Calculated properties

* K₄Na₂AsP (P6̄m2, No. 187): HSE06 calculated smallest direct gap 0.89 eV, calculated E_gap with SO coupling 0.83 eV
* CsLuP2O7 (P21/c): HSE06 calculated smallest direct gap 7.01 eV, calculated E_gap with SO coupling 6.92 eV
* AcMnIO₆ (P312, No. 149): HSE06 calculated smallest direct gap 2.47 eV, calculated E_gap with SO coupling 2.43 eV
* FrI₂F (P4/mmm, No. 123): HSE06 calculated smallest direct gap 2.26 eV, calculated E_gap with SO coupling 1.91 eV, calculated lowest direct bandgap including spin-orbit interaction 1.91 eV
* Rb₄B₉Se₉ (P1̄, No. 2): r²SCAN calculated smallest direct gap 2.76 eV
* KPb2F5 (Cmcm): HSE06 calculated smallest direct gap 4.97 eV, calculated E_gap with SO coupling 4.58 eV, calculated lowest direct bandgap including spin-orbit interaction 4.59 eV
* monoclinic samarium(III) oxide: HSE06 (remark: 4f levels left out) calculated smallest direct gap 5.41 eV [measured: Sm2O3 (B-form, C2/m): optical gap = 5.04 eV (film, 298 K, UV absorption edge)]
* Ca₃YMn₃O₃(BO₃)₄ (Pm, No. 6): r2SCAN+U calculated smallest direct gap 1.75 eV
* CuInTeS (Cc, No. 9): HSE06 calculated smallest direct gap 1.09 eV, calculated E_gap with SO coupling 0.98 eV, calculated lowest direct bandgap including spin-orbit interaction 0.99 eV
* SrMn₂(P₂O₇)₂ (P1̄, No. 2): HSE06 calculated smallest direct gap 3.18 eV
* TlGeAsO₆ (P312, No. 149): HSE06 calculated smallest direct gap 2.69 eV, calculated E_gap with SO coupling 2.31 eV, calculated lowest direct bandgap including spin-orbit interaction 2.71 eV
* KPrSiS4 (P21): HSE06 (remark: 4f levels left out) calculated smallest direct gap 3.61 eV
* Rb2KHgF5 (Immm): r²SCAN calculated smallest direct gap 3.32 eV, calculated E_gap with SO coupling 2.76 eV
* C8H9F2N3O4 (P21): HSE06 calculated smallest direct gap 4.50 eV, calculated E_gap with SO coupling 4.50 eV
* RbPaSe₂S (P4/mmm, No. 123): HSE06 calculated smallest direct gap 1.59 eV, calculated E_gap with SO coupling 1.33 eV, calculated lowest direct bandgap including spin-orbit interaction 1.33 eV
* SrCrOsO6 (P312): HSE06 calculated smallest direct gap 1.27 eV
* C₃H₁₂N₁₂O₂ (P1̄, No. 2): HSE06 calculated smallest direct gap 4.49 eV, calculated E_gap with SO coupling 4.45 eV
* Ba₂Cm(BO₃)₂Cl (P2₁/m, No. 11): HSE06 calculated smallest direct gap 5.13 eV, calculated E_gap with SO coupling 4.69 eV
* AgCu₂VSe₄ (P4̄2m, No. 111): HSE06 calculated smallest direct gap 1.94 eV, calculated E_gap with SO coupling 1.60 eV
* Y4TiO4Se4 (C2/m): HSE06 calculated smallest direct gap 1.30 eV, calculated E_gap with SO coupling 1.18 eV [measured: band gap = 0.32 eV (polycrystal, transport gap)]
* Ge₃As₂Se₆ (R3̄m, No. 166): HSE06 calculated smallest direct gap 0.59 eV, calculated E_gap with SO coupling 0.55 eV
* SrN2 (P42/mnm): HSE06 calculated smallest direct gap 1.49 eV
* C₁₁H₁₅Cl₂NO₆ (P1̄, No. 2): HSE06 calculated smallest direct gap 2.37 eV, calculated E_gap with SO coupling 2.37 eV
* C₁₀H₁₂Br₁₀S₈ (P1̄, No. 2): HSE06 calculated smallest direct gap 2.11 eV, calculated E_gap with SO coupling 2.05 eV